First-principles data

With r2SCAN, we obtain for IrLiO3 [Pmma] an average volume per atom of 10.3 Å³ per atom. Calculations on BCo4Y [P6/mmm] with PBE yield an average volume per atom of 12.3 Å³ per atom. Experimentally, it has a volume of 12.54 Å³/atom (diffraction). Calculations on Cs2Hg3Se4 [Ibam] with r2SCAN+rVV10 yield an average volume per atom of 32.1 Å³ per atom. Calculations on GeIrLi2 [F-43m] with r2SCAN yield an average volume per atom of 12.9 Å³ per atom. With r2SCAN, we obtain for Al3AuRu2 [P4/mmm] an average volume per atom of 14.0 Å³ per atom. With r2SCAN+rVV10, we obtain for BiF3 [Fm-3m] an average volume per atom of 11.5 Å³ per atom. When it is measured, the volume is 12.09 Å³/atom (295 K, diffraction). With r2SCAN, we obtain for CdInLiMg [R-3m] an average volume per atom of 21.3 Å³ per atom. With r2SCAN, we obtain for CaGeHNi [P4/nmm] an average volume per atom of 15.3 Å³ per atom. Experiment gives it a volume of 15.52 Å³/atom (diffraction).